First-principles data

In the lab, undoped SnSe2 (1T layered hexagonal (trigonal), P-3m1) shows a band gap of 1.21 eV (77.6 K, scanning tunneling spectroscopy). r2SCAN0 predicts that Co substituting for Sn in 1T-SnSe2 in P-3m1 (1 in 9) (remark: doubtful) has a theoretical largest energy gap near the Fermi level of 1.110 eV, a theoretical E<sub>gap</sub> (HOMO-LUMO) of 1.110 eV and a total magnetization of the cell of 1 μ_B. r2SCAN+rVV10 gives HgP2 in Pna21 a theoretical largest energy gap near the Fermi level of 1.470 eV and a theoretical E<sub>gap</sub> (HOMO-LUMO) of 1.470 eV. When undoped CdSnO3 (ilmenite, R-3) is measured, the band gap is 3.07 eV. DFT-PBEsol gives a Ru substitutional on Cd in rhombohedral CdSnO<sub>3</sub> (substituted fraction x = 1/8) (remark: doubtful: the moment doesn't fit the electron count, so bands are partly filled on this k-mesh) a theoretical largest energy gap near the Fermi level of 1.120 eV and a theoretical E<sub>gap</sub> (HOMO-LUMO) of 0.000 eV. DFT (LDA) gives a neutral La-on-Ba antisite in Ba2LaTaO6 in R-3 (30-atom cell) a theoretical largest energy gap near the Fermi level of 3.653 eV and a theoretical E<sub>gap</sub> (HOMO-LUMO) of 0.000 eV. r2SCAN+D4 gives Sb substituting for Te in Mg2TeCl2 in R-3m (1 in 7) (remark: doubtful: the moment doesn't fit the electron count, so bands are partly filled on this k-mesh) a theoretical largest energy gap near the Fermi level of 1.306 eV and a theoretical E<sub>gap</sub> (HOMO-LUMO) of 0.000 eV. In experiments on undoped LaAlO3 (R-3c), the band gap is 5.6 eV (single crystal, optical measurement). DFT-PBEsol gives a Ta substitutional on Al in rhombohedral perovskite LaAlO<sub>3</sub> (substituted fraction x = 1/8) a theoretical largest energy gap near the Fermi level of 3.475 eV and a theoretical E<sub>gap</sub> (HOMO-LUMO) of 0.000 eV. As measured, undoped ZrSSe (alloy, P-3m1) has a band gap of 1.32 eV (optical absorption). HSE06+D3(BJ) predicts that Cl substituting for Se (site 5 of 5) in ZrSSe in P3m1 (1 in 15) (remark: doubtful) has a theoretical largest energy gap near the Fermi level of 0.883 eV, a total magnetization of the cell of 0.500 μ_B and a largest atomic spin magnetic moment of 0.107 μ_B. When BaSi2 (phase not stated) is measured, the band gap is 1.3 eV (indirect, approximate). LC-ωPBE predicts that BaSi2 in P4332 (remark: doubtful) has a theoretical largest energy gap near the Fermi level of 4.421 eV and a theoretical E<sub>gap</sub> (HOMO-LUMO) of 4.421 eV. HISS gives a Cr substitutional on Mo in hexagonal ordered W<sub>0.5</sub>Mo<sub>0.5</sub>S<sub>0.5</sub>Se<sub>1.5</sub> in P-6m2 (substituted fraction x = 1/6) a theoretical largest energy gap near the Fermi level of 0.977 eV and a theoretical E<sub>gap</sub> (HOMO-LUMO) of 0.977 eV. DFT-HSE06 gives a neutral Ge vacancy defect in monoclinic SnGeSe<sub>3</sub> in P2<sub>1</sub>/c (periodic cell with 40 atoms) a theoretical largest energy gap near the Fermi level of 1.053 eV and a theoretical E<sub>gap</sub> (HOMO-LUMO) of 1.053 eV. HISS predicts that monoclinic SrWO<sub>4</sub> in C2/c (remark: doubtful: the cell isn't fully relaxed) has a theoretical largest energy gap near the Fermi level of 7.058 eV and a theoretical E<sub>gap</sub> (HOMO-LUMO) of 7.058 eV. DFT-PBEsol predicts that a Ca substitutional on Mg in tetragonal MgP<sub>2</sub> in P4<sub>3</sub>2<sub>1</sub>2 (substituted fraction x = 1/16) has a theoretical largest energy gap near the Fermi level of 1.275 eV and a theoretical E<sub>gap</sub> (HOMO-LUMO) of 1.275 eV.